Simulation summary

Task: estimate the PBEsol result for CaMgGe4O10 (Pmc2_1).
Answer: volume per atom 10.5 A^3/atom

Task: estimate the MACE-MPA-0 (machine-learned potential) result for NbV5Fe2 (I4/mmm).
Answer: volume per atom 13.5 A^3/atom

Q: What does PBEsol give for Ba3Pd3Cu (C2/m)?
A: The volume per atom is 26.6 A^3/atom.

Task: estimate the MACE-MPA-0 (machine-learned potential) result for rock-salt GaAs.
Answer: volume per atom 19.0 A^3/atom
Experiment gives GaAs (F-43m) a volume of 22.59 Å³/atom (diffraction).

Q: What does r2SCAN give for Ti2Pt (I4/mmm)?
A: The volume per atom is 15.9 A^3/atom.

Q: What does r2SCAN give for AgAu4Sn (C2/m)?
A: The volume per atom is 18.4 A^3/atom.

Task: estimate the PBEsol result for ordered CaMg1.5Zn0.5 (P6_3/mmc).
Answer: volume per atom 25.1 A^3/atom

Task: estimate the r²SCAN+SOC result for ordered ScCu2Al0.5Ga2.5 (Cmmm).
Answer: volume per atom 15.3 A^3/atom